DFT results

With rigid-ion Morse (force field), we obtain for MgSnSiO5 (space group Amm2) (+2.4% uniaxial strain along [001]) an atomic volume of 11 A^3/atom.
Calculations on rhombohedral CsLaCl4 (space group R-3m, no. 166) (at 1.5 GPa) with GGA-PBE yield an atomic volume of 33 A^3/atom.
Calculations on In4TeSe2S (space group P3m1) with PBEsol+D3 yield a computed Eg^dir of 0.220 eV.
Calculations on tetragonal PtPd2 (space group I4/mmm, no. 139) with WC yield an average DOS within approximately ±0.2 eV of the Fermi level of 2.074 states/eV per atom and an average vF of 2.849 10⁵ m/s.
Calculations on monoclinic BiSbSe3 (space group C2/m, no. 12) with HSE (remark: doubtful: the step to a band edge, which was taken from another method's bands, may not hold here) yield a computed band gap Eg of 0.5 eV.
Calculations on monoclinic GeSiO4 (space group P21, no. 4) (at 2 GPa) with HSE06@PBE yield a computed band gap Eg of 6.5 eV.
Calculations on rhombohedral BaSrTi2O6 (space group R3m, no. 160) with MACE-MPA-0+D3(BJ) (machine-learned potential) yield a ΔEf of -3.3 eV/atom.
With PW91, we obtain for tetragonal Sr2TiSnO6 (space group I4/m, no. 87) a computed band gap Eg of 2.8 eV.
Calculations on trigonal Ga4TeSeS2 (space group P3m1, no. 156) with r2SCAN+D3(BJ) (remark: doubtful: it includes the strain energy of another functional's geometry) yield a ΔEf of -0.6 eV/atom.
Calculations on SC16 GaAs with GGA-PBEsol yield an atomic volume of 21 A^3/atom. In the lab, GaAs (F-43m) shows a volume of 22.59 Å³/atom (diffraction).
With r²SCAN, we obtain for orthorhombic RuAsSb (space group Pmn21, no. 31) a G_VRH of 100.0 GPa, an isotropic Young's modulus in the Voigt–Reuss–Hill (VRH) scheme of 243.4 GPa, a νH of 0.216, a vL (polycrystal) of 5.666 km s⁻¹ and an aggregate shear-wave velocity VS of 3.409 km s⁻¹.
With GGA-PBEsol, we obtain for trigonal Pb2SnSe3 (space group P-3m1, no. 164) a B0 of 54 GPa.
Calculations on monoclinic AgInSn (space group Cm, no. 8) with PET-MAD-S 1.6 (machine-learned potential) (remark: doubtful) yield an atomic volume of 23 A^3/atom.
With GGA-PBE, we obtain for monoclinic Cu2BiSbS4 (space group P21/m, no. 11) (uniaxially strained by +2.4% along [010]) a computed Eg^dir of 0.625 eV.
Calculations on rutile TiO2 (space group P42/mnm) (+1.5% biaxial strain in the (001) plane, other dimensions held) with GGA-PBEsol (remark: without LO-TO splitting) yield an ω_max(Γ) of 759 cm-1. Experimentally, unstrained TiO2 (rutile, P42/mnm) has a highest zone-centre phonon of 826 cm⁻¹ (single crystal, B2g mode).
Calculations on trigonal Zn2HgSeTe2 (space group P3m1, no. 156) with WC yield an atomic volume of 29 A^3/atom.
With PET-OMat-S (machine-learned potential), we obtain for Sc2Hf5ZrN2 (space group Amm2) (-1.5% biaxial strain in the (100) plane) an atomic volume of 18 A^3/atom.
Calculations on orthorhombic Pb2GeSiO8 (space group Cmm2, no. 35) with GGA-PBEsol yield an atomic volume of 11 A^3/atom.
With GGA-PBE, we obtain for ZrTeO4 (space group Cmmm) a softest optical mode frequency at q = 0 (negative if unstable) of -214.4 cm-1.
With RPBE, we obtain for Dion–Jacobson layered perovskite CsLaNb2O7 (+2% strain along [100], no Poisson relaxation) an electron band mass of 0.51 m_e.
With SevenNet-l3i5 (machine-learned potential), we obtain for monoclinic Na2H2OS (space group Pm, no. 6) (remark: doubtful: it relaxed to a cell whose proportions differ from the given one's by over 8%) a ΔEf of -1.0 eV/atom.
Calculations on n = 3 Ruddlesden–Popper Sr4Ti3O10 with HSE03 yield a computed band gap Eg of 3.0 eV. In experiments on Sr4Ti3O10 (I4/mmm), the band gap is 3.39 eV (film, 49.3 nm, in the basal plane, ellipsometry and reflectivity).
With PBE+D3(BJ), we obtain for Sn3ReS8 (space group P-6m2) (on the lattice of Mo3ReS8) a ⟨dNN⟩ of 2.488 Å and an average distance from the Sn site to its 6 nearest neighbors of 2.525 Å.
Calculations on rhombohedral BiMn2SbO6 (space group R3, no. 146) ((0001) plane strained biaxially by +1.5%) with GGA-PBEsol (remark: doubtful) yield an energy relative to the unstrained structure of 4.410 meV per atom.